Calculated properties

Compound & Symmetry & System & lab value & Method & Remark & Result \\
\hline
V$_3$Se$_4$ (010) & C2/m & 8.3 Å thin film & - & DFT-LDA & not the ground state; doubtful: it includes the strain energy of another functional's geometry & E$_{surf}$ 1.2 J/m2 \\
VCuAl & P4/nmm & - & - & DFT-LDA & doubtful: it includes the strain energy of another functional's geometry & ΔH$_f$ -0.2 eV/atom \\
Y2NiGe & P21/m & (010) surface, 4.1 Å film & - & r2SCAN+rVV10 & doubtful: the gap is so narrow that the bands may be crossed or inverted & calculated min. direct gap 0.141 eV \\
YMnGe & P4/nmm & - & - & hybrid DFT (HSE06) & - & DOS within ~0.2 eV of E$_F$ 0.309 states/eV per atom; spin polarization near the Fermi level -38.30 %; maximum atom-resolved spin moment 3.940 μB \\
Y$_3$Ir (010) & Pnma & 4.6 Å thin film & - & DFT (r2SCAN) & - & E$_{surf}$ 0.9 J/m2 \\
AgIn$_2$Te$_3$I (010) & Cm & 4.4 Å thin film & - & hybrid DFT (HSE06) & - & calculated band gap 2.0 eV \\
ordered Ag$_2$Cd$_{0.5}$Hg$_{0.5}$Br$_4$ & Amm2 & - & - & DFT (PBEsol) & - & ΔH$_f$ -0.5 eV/atom \\
Ti$_2$TaNi & P4/mmm & - & - & DFT (PBEsol) & doubtful: it relaxed to a cell whose proportions differ from the given one's by over 8% & elastic stiffness c13 161.2 GPa; elastic stiffness c33 157.8 GPa; elastic stiffness c44 81.54 GPa; polycrystalline Poisson's ratio ν (Hill average) 0.398; polycrystalline longitudinal sound velocity 4.763 km/s; speed of sound (shear waves, polycrystal) 1.960 km/s \\
Ti$_2$Ru$_4$PtAl$_3$ (11$\bar{2}$0) & R3m & 4.3 Å thin film & - & r2SCAN+SOC & doubtful: it includes the strain energy of another functional's geometry & E$_{surf}$ 2.5 J/m2 \\
InBiO$_4$ & P2/c & neutral indium antisite on the bismuth site (In$_{\mathrm{Bi}}$), 24-atom supercell & - & hybrid DFT (HSE06) & - & calculated widest gap in the density of states around E$_F$ 1.614 eV; calculated gap between the highest occupied and lowest unoccupied levels 1.614 eV; net spin magnetisation per cell 2 μB; maximum atom-resolved spin moment 0.842 μB \\
Ta3WMo2 & P4/mmm & (110) surface, 4.5 Å film & - & DFT (PBEsol) & - & E$_{surf}$ 3.1 J/m2 \\
Zn2Ge2SbP3 & C2 & - & - & DFT (PBEsol) & - & polycrystalline longitudinal sound velocity 5.267 km/s; speed of sound (shear waves, polycrystal) 3.036 km/s; Debye temperature Θ$_D$ from the average sound velocity 360.7 K \\
SrInP & P3m1 & neutral indium vacancy (V$_{\mathrm{In}}$), 27-atom supercell & - & hybrid DFT (HSE06) & - & calculated widest gap in the density of states around E$_F$ 1.011 eV; calculated gap between the highest occupied and lowest unoccupied levels 0.000 eV \\
Sc$_2$HfZr$_2$Co$_2$ & P1 & - & - & DFT (r2SCAN) & - & mean atomic volume 19 Å³/atom \\
PdHgRh2O6 & Cmmm & P substituting for O (2-fold site), 1 in 18 & - & DFT (r2SCAN) & - & substitution energy E$_{sub}$ 1.9 eV \\
La2Au2Al & P4/mbm & (100) surface, 11.8 Å film & - & DFT (PBEsol) & - & DOS within ~0.2 eV of E$_F$ 0.737 states/eV per atom \\
HfNb$_5$B$_4$ & P4/m & - & - & SCAN & doubtful: it includes the strain energy of another functional's geometry & ΔH$_f$ -0.6 eV/atom \\
Zr6CO & R32 & neutral N interstitial, 32-atom cell, from the pure elements & - & MACE-MPA-0 (machine-learned potential) & - & energy of formation -3.5 eV \\
VWAl (11$\bar{2}$0) & P3m1 & 6.5 Å thin film & - & DFT (r2SCAN) & - & DOS within ~0.2 eV of E$_F$ 0.886 states/eV per atom \\
SrPt2ZnGe & - & (100) film, about 9 Å thick (on the ordered crystal's own axes) & - & WC & doubtful & DOS within ~0.2 eV of E$_F$ 0.437 states/eV per atom \\
B$_4$P$_2$AsSb & R3m & - & - & vdW-DF2 & - & electron effective mass 0.34 m_0 \\
BeCdHgTe$_3$ (010) & Cm & 10.9 Å thin film & - & PET-MAD-S 1.6 (machine-learned potential) & - & E$_{surf}$ 0.2 J/m2 \\
Pt$_4$CuGa (100) & C2/m & 16.5 Å thin film & - & optPBE-vdW & - & DOS within ~0.2 eV of E$_F$ 0.639 states/eV per atom \\
Mg$_{14}$AgIn & P4/mmm & neutral magnesium vacancy (V$_{\mathrm{Mg}}$) (site 2 of 5), 32-atom supercell & - & optPBE-vdW & - & DOS within ~0.4 eV of E$_F$ 0.444 states/eV per atom \\
Mg3Y3Zn2Al & P-62m & (10-10) surface, 13.1 Å film & - & DFT (r2SCAN) & - & average nearest-neighbor distance ⟨d$_{NN}$⟩ 2.895 Å; slab thickness between the outermost nuclei 11.82 Å; minimum interatomic distance 2.799 Å \\
Na$_2$CrF$_4$ (010) & P2$_1$/c & 18.7 Å thin film & - & hybrid DFT (HSE06) & - & average nearest-neighbor distance ⟨d$_{NN}$⟩ 2.059 Å; slab thickness between the outermost nuclei 17.72 Å; minimum interatomic distance 1.974 Å \\
monoclinic Ba$_2$BiTaO$_6$ & - & ruthenium on the tantalum site (Ru$_{\mathrm{Ta}}$), 1 of 4 replaced & Ba2BiTaO6 (R-3): band gap = 3.2 eV (film, 40 nm, optical absorption) & r2SCAN+rVV10 & - & calculated widest gap in the density of states around E$_F$ 0.992 eV; calculated gap between the highest occupied and lowest unoccupied levels 0.992 eV \\
RuIr & P-3m1 & (10-10) surface, 7.0 Å film & - & DFT (PBEsol) & - & work function φ 5.3 eV \\
CsZnAs & P$\bar{6}$m2 & - & - & hybrid DFT (HSE06) & - & calculated widest gap in the density of states around E$_F$ 1.046 eV; calculated gap between the highest occupied and lowest unoccupied levels 1.046 eV \\
Ca$_5$ZnPb$_3$ (10$\bar{1}$0) & P6$_3$/mcm & 8.1 Å thin film & - & DFT-LDA & - & DOS within ~0.2 eV of E$_F$ 0.963 states/eV per atom \\
Mn$_2$B (100) & I4/mcm & 10.0 Å thin film & - & DFT (r2SCAN) & - & magnetization M 1.3 μB/atom \\
TaTi$_2$O$_6$ & P4$_2$/mnm & fluorine on the oxygen site (F$_{\mathrm{O}}$) (site 1 of 2), 1 of 24 replaced & - & DFT (r2SCAN) & - & DOS within ~0.4 eV of E$_F$ 0.288 states/eV per atom; spin polarization near the Fermi level 77.99 %; net spin magnetisation per cell 5 μB; maximum atom-resolved spin moment 0.602 μB \\